{"compound": "α-SrSiO3", "space_group": "C2/c", "system": "+1.6% biaxial strain in the (100) plane, other dimensions held", "method": "r2SCAN", "theoretical direct band gap [eV]": 5.250}
{"compound": "InGaAl3As5", "space_group": "Imm2", "method": "B1WC", "theoretical direct band gap [eV]": 1.816}
{"compound": "LaAl", "space_group": "Pm-3m", "system": "on the lattice of YAl", "method": "HSEsol", "theoretical energy band gap [eV]": 0.00, "experimental value": "unstrained LaAl (Cmcm): band gap = 0 eV (a metal, no gap)"}
{"compound": "In3GaTe4", "space_group": "R3m, No. 160", "method": "rVV10", "softest optical mode frequency at q = 0 (negative if unstable) [cm⁻¹]": 17.68}
{"compound": "LiBaAgVSe4", "space_group": "I-4", "method": "MGGAC", "theoretical energy band gap [eV]": 0.00}
{"compound": "WRh2Al", "space_group": "P4/mmm, No. 123", "method": "TM", "atomic volume [Å^3/atom]": 13.9}
{"compound": "Ti3STe5", "space_group": "P3m1", "method": "SCAN+rVV10", "formation enthalpy [eV atom⁻¹]": -0.89}
{"compound": "ZnSe", "system": "-0.5% [110] uniaxial strain", "method": "PET-OMat-S (machine-learned potential)", "lattice thermal conductivity at room temperature, averaged over x, y and z [W/m-K]": 16.07, "mean phonon thermal conductivity κph at room temperature, excluding phonon-isotope scattering [W/m-K]": 16.94, "experimental value": "unstrained ZnSe (F-43m): thermal conductivity = 18 W/(m K) (300 K, CVD material)"}
{"compound": "Sn2PtS6", "space_group": "C2/m, No. 12", "method": "revPBE0+SOC", "theoretical direct band gap [eV]": 2.845}
{"compound": "Sr2IrAuC", "space_group": "P4/mmm, No. 123", "method": "MACE-MPA-0 (machine-learned potential)", "atomic volume [Å^3/atom]": 23.9}
{"compound": "CoPdSi2", "space_group": "Pmc21, No. 26", "system": "at the lattice parameters of IrPdSi2", "method": "PBEsol", "electron-phonon coupling strength λ": 0.340, "electron mean free path λ (300 K) [nm]": 5.851}
{"compound": "TiAuAl", "space_group": "F-43m, No. 216", "method": "PBEsol", "atomic volume [Å^3/atom]": 18.3}
{"compound": "PbMgSSe", "space_group": "C2/m, No. 12", "method": "r2SCAN", "remark": "without LO-TO splitting", "ω_max(Γ) [cm⁻¹]": 240}
{"compound": "Sc3TiIn4", "space_group": "I4/mmm, No. 139", "system": "at the lattice parameters of LuSc3In4", "method": "SevenNet-l3i5 (machine-learned potential)", "remark": "without LO-TO splitting", "ω_max(Γ) [cm⁻¹]": 186}
{"compound": "HfZr2TiO8", "space_group": "Pm, No. 6", "system": "under biaxial strain of +1% in the (001) plane", "method": "DSH", "theoretical energy band gap [eV]": 7.15}
{"compound": "Sn3ZnO4", "space_group": "Amm2", "method": "rVV10", "formation enthalpy [eV atom⁻¹]": -1.35}
{"compound": "Ag2Au2Al", "space_group": "C2/m", "method": "r2SCAN", "formation enthalpy [eV atom⁻¹]": -0.16}
{"compound": "NiAs-type ScTe", "system": "under biaxial strain of +2% in the (11-20) plane", "method": "WC", "density of electronic states g(E) within roughly 0.2 eV on either side of the Fermi level [states/eV per atom]": 0.892, "average electron speed at the Fermi level [10⁵ m/s]": 2.813}
{"compound": "CuBO2", "space_group": "I-42d, No. 122", "method": "PBEsol", "remark": "without LO-TO splitting", "ω_max(Γ) [cm⁻¹]": 916}
{"compound": "Cs2Sb2STe2Se", "space_group": "P1, No. 1", "method": "r2SCAN", "formation enthalpy [eV atom⁻¹]": -0.73}
{"compound": "Ga2PSb", "space_group": "C2/m", "method": "PBEsol", "cell length a [Å]": 6.388, "length of lattice vector b [Å]": 3.657, "lattice parameter c [Å]": 7.053, "density ρ [g/cm³]": 6.158, "nearest-neighbor distance averaged over all atoms [Å]": 2.619, "β (conventional cell) [°]": 107.0}
{"compound": "Zr2Ag3", "space_group": "P4/nmm, No. 129", "system": "under biaxial strain of -1% in the (100) plane", "method": "HSE06", "theoretical energy band gap [eV]": 0.00}
{"compound": "Ba2ZrGeO6", "space_group": "Fm-3m, No. 225", "system": "at the lattice parameters of Ba2ZrSnO6", "method": "r2SCAN", "nearest-neighbor distance averaged over all atoms [Å]": 2.206, "mean distance between the germanium site and the 6 closest atoms [Å]": 2.000}
{"compound": "Zr4As3PTe2Se2", "space_group": "P1", "method": "r2SCAN", "mean interatomic distance between phosphorus and its 6 nearest neighbouring atoms [Å]": 2.734}